Simulation summary

calcite-type LuBO3, ε_biax = +2% in the (0001) plane
functional: r²SCAN
cell volume per atom: 12 Å³/atom
experiment: unstrained LuBO3 (R-3c): volume 11.31 Å³/atom (diffraction)

WZrC2 (P-6m2, no. 187), ε_biax = -1.2% in the (0001) plane
functional: r²SCAN
cell volume per atom: 12 Å³/atom